Computed values

Task: estimate the rSCAN result for ordered Ta₀.₅Nb₀.₅Si in R-3m.
Answer: computed band gap 0.0 eV

In the lab, unstrained Cs2HfI6 (Fm-3m) shows a volume of 43.46 Å³/atom (diffraction).
Task: estimate the DFT (PBEsol) result for caesium hafnium iodide in Fm-3m (+2% equibiaxial strain in (110)).
Answer: volume 44 Å³/atom

Task: estimate the DFT (r2SCAN) result for CdZn2Se3 in P3m1 (+1% uniaxial strain along [11-20]).
Answer: electron effective mass 0.12 m_e

Task: estimate the PBE0@PBE result for Ta₃NbSe₁₆I₂ in F222 (+2% strain applied along the [001] axis) (remark: doubtful: the step to a band edge, which was taken from another method's bands, may not hold here).
Answer: computed band gap 1.0 eV

Q: What does PBE+D3(BJ) give for TaWMo₂Se₈ in Pmm2 (+1.2% equibiaxial strain in (010))?
A: The volume is 20 Å³/atom.

Task: estimate the DFT (PBE) result for a two-dimensional (2D) nanosheet of ScSbSe₂Te (under an in-plane biaxial strain of +0.5%) (remark: doubtful).
Answer: electron affinity 3.9 eV

Q: What does DFT (PBEsol) give for Ag₂CuSn in P2₁/m (-0.5% strain applied along the [001] axis)?
A: The volume is 17 Å³/atom.

In experiments on unstrained Ni0.75Pd0.25 (alloy, Fm-3m), the saturation moment per atom is 0.59 μB.
Q: What does DFT (PBE) give for PdNi3 in Cmmm (+1% uniaxial strain along [001], other dimensions held)?
A: The magnetic moment is 0.6 μB/atom.

Task: estimate the DFT (PBE) result for MgCd₂S₃ in P6₃mc (-1% equibiaxial strain in (10-10)).
Answer: energy relative to the unstrained cell 1.421 meV/atom and mean in-plane stress, positive in tension -0.785 GPa

Task: estimate the DFT (PBEsol) result for ScYAl₂O₆ in P-3m1 (pressure: 10 GPa).
Answer: hole mass (harmonic mean over directions) 1.136 m_e

Q: What does SCAN give for ordered CoGe₀.₂₅Si₀.₇₅ in P2₁ (remark: doubtful: it includes the strain energy of another functional's geometry)?
A: The formation energy is -0.4 eV/atom.

Experiment gives FeNi (alloy, Fm-3m) an ordered moment of 2.6 μB (for Fe, neutron diffuse scattering).
Q: What does revTPSS give for FeNi in Pm-3m?
A: The density of states within about 0.2 eV of the Fermi level is 1.397 states/eV per atom, the spin polarisation near the Fermi level is -78.80 % and the largest spin moment on one atom is 2.785 μB.

Task: estimate the rev-vdW-DF2 result for W₃MoSe₇Te in P3m1 (+1% strain applied along the [1-100] axis).
Answer: volume 21 Å³/atom

Task: estimate the revPBE result for CuCoAl2 in I4/mmm.
Answer: density of states within about 0.2 eV of the Fermi level 0.508 states/eV per atom

Task: estimate the DFT (PBE) result for a two-dimensional (2D) nanosheet of bismuth trichloride (under an in-plane biaxial strain of -2.4%).
Answer: computed band gap 3.5 eV

Experiment gives KCl (Fm-3m) a volume of 31.08 Å³/atom (298 K, diffraction).
Q: What does PBE+D3 give for rock-salt muriate of potash in Fm-3m?
A: The volume is 32 Å³/atom.